{"formula": "Sb2SeTe2", "sg": "P2/m, no. 10", "xc": "PET-OMAD-S+D3(BJ) (machine-learned potential)", "compression modulus [GPa]": 48, "experimental value": "Sb2SeTe2 (R-3m): bulk modulus = 44 GPa (powder, high-pressure X-ray diffraction)"}
{"formula": "Ba2Mn2CoNiP4", "sg": "C222, no. 21", "xc": "DFT-HSE06", "V/N [A^3/atom]": 17.7}
{"formula": "TiNb2Mo3(110) slab", "sg": "P4/mmm, no. 123", "case": "9.0 Å thick film", "xc": "DFT-PBEsol", "WF [eV]": 4.56}
{"formula": "Sc8AlInBi2N4", "sg": "Imm2", "xc": "DFT-PBEsol", "E_form [eV per atom]": -1.27}
{"formula": "BaAu3In3", "sg": "Pmmn, no. 59", "xc": "DFT-r2SCAN", "E_form [eV per atom]": -0.58}
{"formula": "Hg2GeTe4", "sg": "I-4", "case": "Au substituting for Hg (site 2 of 2), 1 in 10", "xc": "SevenNet-0 (machine-learned potential)", "substitution energy [eV]": 0.03}
{"formula": "Nb4InC2P(11-20) slab", "sg": "P-6m2, no. 187", "case": "6.4 Å thick film", "xc": "DFT-PBEsol", "surface energy per unit area [J/m²]": 2.63}
{"formula": "CrIr(101) slab", "sg": "P4/mmm, no. 123", "case": "10.7 Å thick film", "xc": "LDA (VWN)", "magnetic moment [μB/atom]": 0.00}
{"formula": "NdSeF", "sg": "P4/nmm, no. 129", "xc": "DFT-HSE06", "calculated band gap [eV]": 1.65}
{"formula": "Ga2AlN2P", "sg": "Imm2, no. 44", "xc": "DFT-PBEsol", "V/N [A^3/atom]": 13.7}
{"formula": "monoclinic ZnP2", "case": "boron on the zinc site (site 1 of 2), 1/8 substitution", "xc": "DFT (LDA)", "remark": "doubtful", "M_tot per cell [Bohr magnetons]": 0.000, "largest local magnetic moment (spin contribution) [Bohr magnetons]": 0.000}
{"formula": "Ni2CuAl3", "sg": "P21/m", "case": "neutral Cu-on-Ni antisite (site 1 of 2), 24-atom cell", "xc": "WC", "D(E) averaged from about 0.4 eV below to about 0.4 eV above E_F [states/eV per atom]": 0.276}